Calculated properties

Task: estimate the GGA-PBEsol result for a sheet of Al1 Ga1 In2 S3 Se1.
Answer: mixing enthalpy ΔH_mix with respect to In2Ga2S3Se and In2Al2S3Se in the same 2D structure 0.890 meV per atom

Task: estimate the HSE result for the (11-20) facet of Ga1 Ge1 Mg4 Pt2 (P-6m2) (10.9 Å slab) (remark: doubtful).
Answer: near-Fermi-level density of states (DOS, window half-width ≈ 0.2 eV) 0.299 states/eV per atom

Task: estimate the r2SCAN+D3(BJ) result for Ga2TeS (P2/m).
Answer: formation energy per atom -0.58 eV/atom

Q: What does r²SCAN give for a carbon-for-oxygen substitution (site 3 of 4) in h-YInO3 (1 in every 18 substituted)?
A: The computed largest spacing between adjacent energy levels near the Fermi level is 1.354 eV and the computed E_LUMO − E_HOMO is 1.354 eV.
In experiments on undoped YInO3 (P63cm), the band gap is 3.8 eV (powder, diffuse reflectance edge).

Q: What does LDA give for the (110) facet of schreibersite (Fe2NiP) (12.5 Å slab)?
A: The vacuum work function is 4.89 eV.

Q: What does r2SCAN+SOC give for neutral interstitial calcium in Ca2 Cu3 Ge4 Zn1 (P-4m2) (supercell size: 30 atoms)?
A: The near-Fermi-level density of states (DOS, window half-width ≈ 0.4 eV) is 0.290 states/eV per atom.

Task: estimate the HSE result for Pb substituting for Al in Rh2PtAl (I-4m2) (1 in 8).
Answer: near-Fermi-level density of states (DOS, window half-width ≈ 0.4 eV) 0.717 states/eV per atom

Q: What does HSE give for Ac1 Li2 Na1 P2 (P-3m1)?
A: The computed largest spacing between adjacent energy levels near the Fermi level is 1.484 eV and the computed E_LUMO − E_HOMO is 1.484 eV.

Task: estimate the PET-OMat-S (machine-learned potential) result for Ta8 Zn1 (I4/mmm).
Answer: elastic constant C44 71.05 GPa and νH 0.376

Task: estimate the optPBE-vdW result for the (010) surface of ScBi3S6 (P21/m) (7.7 Å film).
Answer: ionization potential 5.69 eV

Task: estimate the r2SCAN+rVV10 result for P substituting for S (8-fold site) in Rb6HgS4 (P63mc) (1 in 16).
Answer: computed largest spacing between adjacent energy levels near the Fermi level 0.647 eV and computed E_LUMO − E_HOMO 0.594 eV

Task: estimate the GGA-PBEsol result for S1 Se8 Sr10 Te1 (Cmmm).
Answer: E_mix (ref. Sr5SSe4 and Sr5TeSe4, both I4/mmm) 4.494 meV per atom

Task: estimate the vdW-DF2 result for a neutral Al vacancy (13-fold site) in TiCo2Al5 (I4/mmm) (32-atom cell).
Answer: near-Fermi-level density of states (DOS, window half-width ≈ 0.4 eV) 0.593 states/eV per atom

Q: What does r2SCAN+rVV10 give for Au2 In1 Ni1 (P4/mmm)?
A: The near-Fermi-level density of states (DOS, window half-width ≈ 0.4 eV) is 0.445 states/eV per atom.

Q: What does GGA-PBEsol give for D019 WIr3 (P63/mmc)?
A: The near-Fermi-level density of states (DOS, window half-width ≈ 0.4 eV) is 0.553 states/eV per atom.

Task: estimate the r²SCAN result for the (001) facet of Au8 Cu1 (I4/mmm) (3.9 Å slab).
Answer: E_surf 1.15 J m⁻²

Task: estimate the LDA result for Ag1 Cs1 Se3 U1 (Cmcm).
Answer: magnetic moment per atom 0.33 Bohr magnetons per atom

Task: estimate the GGA-PBEsol result for Nb2 Ru1 Si2 (P4/mbm).
Answer: atomic volume 14.9 Å³ per atom

Task: estimate the HSE result for Cd3Zn4Te7 (P1).
Answer: computed largest spacing between adjacent energy levels near the Fermi level 1.819 eV and computed E_LUMO − E_HOMO 1.819 eV

Q: What does MACE-MPA-0 (machine-learned potential) give for the (010) facet of Hf2 Ni1 P1 (P2_1/m) (3.6 Å slab)?
A: The E_surf is 2.04 J m⁻².

Q: What does GGA-PBEsol give for Ge2 Mg2 Se3 Te1 (Cm)?
A: The me* is 0.23 m₀.

Task: estimate the MEAM (force field) result for Al3 Co3 Ni1 (R3m) (remark: doubtful: it relaxed to a cell whose proportions differ from the given one's by over 8%).
Answer: elastic constant C44 94.22 GPa, νH 0.346, vL (polycrystal) 6.178 km/s, speed of sound (shear waves, polycrystal) 2.999 km/s and Debye temperature from elastic constants 426.9 K

Task: estimate the r2SCAN+SOC result for the (001) facet of S1 Sc1 Se1 (C2/m) (15.1 Å slab) (remark: doubtful: it includes the strain energy of another functional's geometry).
Answer: E_surf 0.38 J m⁻²

Task: estimate the GGA-PBEsol result for a (10-10) film of Ag2 Cr1 O2 (approximately 10 Å thick, with Na on the outermost Ag sites).
Answer: magnetic moment per atom 0.55 Bohr magnetons per atom

Q: What does SCAN+rVV10 give for Zr substituting for Cu in delafossite CuGaO2 (R-3m) (7.69% Zr) (remark: doubtful: the moment doesn't fit the electron count, so bands are partly filled on this k-mesh)?
A: The net spin magnetisation per cell is 2.482 Bohr magnetons and the largest on-site spin moment is 0.946 Bohr magnetons.

Task: estimate the r2SCAN+SOC result for the (100) surface of CaLa2Pt2 (P4/mbm) (7.9 Å film).
Answer: vacuum work function 2.68 eV

Q: What does r²SCAN give for neutral gold on the tin site in Au1 Sb1 Sn2 (R-3m) (supercell size: 28 atoms)?
A: The mean radial displacement of the defect's first coordination shell (positive outward) is -0.123 angstrom and the maximum change in position of a host atom is 0.150 angstrom.

Q: What does SevenNet-l3i5 (machine-learned potential) give for the (001) facet of Cl3 Mn1 Tl1 (Pnma) (21.7 Å slab)?
A: The E_surf is 0.09 J m⁻².

Q: What does LDA give for the (100) surface of Al2BAs3 (I-4m2) (5.6 Å film) (remark: doubtful: it includes the strain energy of another functional's geometry)?
A: The E_surf is 0.97 J m⁻².

Task: estimate the GGA-PBEsol result for C3 In2 N3 Ti8 (P-3m1).
Answer: bulk modulus B0 190 GPa

Q: What does r²SCAN give for the neutral iron vacancy (site 1 of 2) in tavorite LiFeSO4F (supercell size: 32 atoms)?
A: The mean radial displacement of the defect's first coordination shell (positive outward) is 0.088 angstrom and the maximum change in position of a host atom is 0.930 angstrom.

Q: What does BEEF-vdW give for CdZn2O3 (Cc)?
A: The computed band gap is 0.37 eV.